We ran N12 on LaSc3As4Se4 (Pm) (+1.5% biaxial strain in the (010) plane) and found that its V/N is 21 Å^3/atom.
We ran HSE on In₂Sr₆O (No. 225) (uniaxial strain ε = +1% along [111]) and found that its computed band gap is 0.0 eV.
When Zn₃CoLa (No. 221) (external pressure of 15 GPa) is calculated with r²SCAN (remark: doubtful), the V/N is 17 Å^3/atom.
We ran r²SCAN on K2PbSnGeSe4 (Cm) and found that its computed band gap is 1.0 eV.
We ran PET-OMat-S (machine-learned potential) on AlSnBa₂ (No. 160) and found that its C11 is 41.07 GPa, its C12 is 10.31 GPa, its C13 is 3.75 GPa, its C33 is -45.60 GPa and its C44 is -16.47 GPa.
When Co₃Fe (No. 123) is calculated with GGA-PBEsol, the total magnetic moment per atom is 1.9 μB/atom.
We ran HSE on CdAlBSnO₆ (No. 146) and found that its computed minimum direct energy gap is 3.833 eV.
Experimentally, unstrained ZrSrO3 (Pnma) has a volume of 13.79 Å³/atom (diffraction). We ran rigid-ion Morse (force field) on orthorhombic ZrSrO₃ (No. 62) ((100) in-plane biaxial strain of +2%) and found that its V/N is 14 Å^3/atom.
We ran MACE-MPA-0 (machine-learned potential) on CdLi₄N₂ (No. 12) ((0001) in-plane biaxial strain of +1.2%) and found that its V/N is 12 Å^3/atom.
We ran r²SCAN on LuCaSi₂ (No. 38) and found that its K_0 is 77 GPa.
When Zn₄FeSc₂Ge₂ (No. 139) (using the Sc₂FeAl₄Ge₂ cell parameters) is calculated with MACE-MPA-0 (machine-learned potential), the Hill shear modulus is 41.09 GPa, the VRH Young's modulus is 108.3 GPa, the C11 is 146.0 GPa, the C12 is 59.55 GPa, the C13 is 82.30 GPa and the C33 is 156.3 GPa.
When ZnPt₅P (No. 123) (external pressure of 5 GPa) is calculated with PET-OMAD-S (machine-learned potential), the V/N is 14 Å^3/atom.
When Al₂GaP₃ (No. 9) (uniaxial strain ε = +1% along [100]) is calculated with DD-PBE0, the computed minimum direct energy gap is 2.552 eV.
We ran PET-OMat-S (machine-learned potential) on AlAsS₄ (No. 82) and found that its K_0 is 15 GPa.
We ran HSE on Na2MnF6 (P-31m) (remark: doubtful: it includes the strain energy of another functional's geometry) and found that its ΔE_f is -2.7 eV/atom.
We ran r²SCAN on LiRuSe3 (R-3) and found that its V/N is 20 Å^3/atom.
We ran GGA-PBEsol on Ti2Ru2Co2ZnAl (P-4m2) and found that its V/N is 13 Å^3/atom.
When infinite-layer CuSrO₂ (uniaxial strain ε = +0.75% along [001]) is calculated with r²SCAN, the average DOS within approximately ±0.2 eV of the Fermi level is 0.173 states/eV per atom, the Fermi velocity averaged over the Fermi surface is 6.934 10⁵ m/s, the strain-induced change in total energy is 0.379 meV atom⁻¹ and the uniaxial normal stress (compression negative) is 1.242 GPa.
When MnPt6In (P4/mmm) (+1.8% shear strain between [110] and [001]) is calculated with r²SCAN, the R(589 nm) is 59.56 %, the RI at 589 nm is 3.409, the imaginary refractive index (589 nm) is 3.779, the RI at 193 nm is 1.641 and the imaginary refractive index (193 nm) is 1.711.
As measured, InSb (ZnS type, F-43m) at ambient pressure has a band gap of 0.17 eV (298 K). When wurtzite InSb (external pressure of 1 GPa) is calculated with WC, the computed band gap is 0.0 eV.
When SbI₂ (No. 12) is calculated with rev-vdW-DF2, the computed band gap is 0.5 eV.
When Sc5P4S (I4/mmm) (at 6 GPa) is calculated with r2SCAN+rVV10, the V/N is 18 Å^3/atom.
When Al₅Ag₃ (No. 8) ((001) in-plane biaxial strain of +2%) is calculated with r²SCAN, the average DOS within approximately ±0.2 eV of the Fermi level is 0.270 states/eV per atom, the strain-induced change in total energy is 6.519 meV atom⁻¹ and the ⟨σ_∥⟩ (tension positive) is 2.821 GPa.
Measurements on C15Bi2O15W3 (P-1) find a = 6.927, b = 10.853, c = 17.25 Å (X-ray diffraction, on the paper's own axes). We ran r2SCAN+rVV10 on C₁₅Bi₂O₁₅W₃ (No. 2) (external pressure of 0.5 GPa) (remark: doubtful: two programs disagree under rVV10) and found that its unit-cell edge length c is 16.67 Å.
We ran PET-MAD-S 1.6 (machine-learned potential) on SnGaLaCa (No. 38) and found that its K_0 is 51 GPa.
When C₂H₄N₄ (No. 14) (external pressure of 0.5 GPa) is calculated with N12, the hole eff. mass (directional harmonic avg.) is 5.283 mₑ.
We ran r²SCAN on LaAgRb₂Cl₆ (No. 225) ((110) in-plane biaxial strain of +1.5%) and found that its strain-induced change in total energy is 0.757 meV atom⁻¹ and its ⟨σ_∥⟩ (tension positive) is 0.312 GPa.
When Pt₄MoTi (No. 47) is calculated with GGA-PBEsol, the average DOS within approximately ±0.2 eV of the Fermi level is 0.603 states/eV per atom.
We ran HSE on CaSrCsO₆Cl (No. 146) and found that its computed minimum direct energy gap is 3.579 eV.
We ran WC on Ag4Tl4S6TeSe (P1) (remark: doubtful: it includes the strain energy of another functional's geometry) and found that its ΔE_f is -0.1 eV/atom.
When Hg₂MgF₆ (No. 162) is calculated with r²SCAN, the hole eff. mass (directional harmonic avg.) is 1.792 mₑ.
As measured, TiGe2 (Fddd) has a volume of 15.97 Å³/atom (diffraction). When TiGe₂ (No. 139) is calculated with PET-OMAD-S (machine-learned potential), the V/N is 16 Å^3/atom.